When SmRhIn2 [Cmcm] is calculated with DFT-r2SCAN, the volume is 22.1 Å³/atom. As measured, SmRhIn2 (Cmcm) has a volume of 21.79 Å³/atom (diffraction).
When Be1 P2 [C2/c] is calculated with DFT-HSE06, the theoretical smallest direct gap is 1.66 eV.
When the (221) surface of L12 Fe3Al is calculated with DFT-r2SCAN, the E_vac − EF is 4.34 eV.
We ran r2SCAN+rVV10 on K3SbSe4 [I-43m] and found that its magnetization M is 0.00 μB per atom.
We ran DFT-r2SCAN on Br7 Ca2 Cs3 [I4/mmm] and found that its magnetization M is 0.00 μB per atom.
When the (110) surface of Hf2 Mo1 Tl1 [Fm-3m] is calculated with DFT-r2SCAN, the adsorption energy of the undissociated NH3 molecule with the r²SCAN meta-GGA is -1.21 eV.
When the (001) surface of Bi2 O1 Se2 [P4/nmm] is calculated with r2SCAN+rVV10, the IP is 5.36 eV.
We ran r2SCAN+U on Ga7 Nd8 Ni1 O24 [P-1] and found that its volume is 11.6 Å³/atom.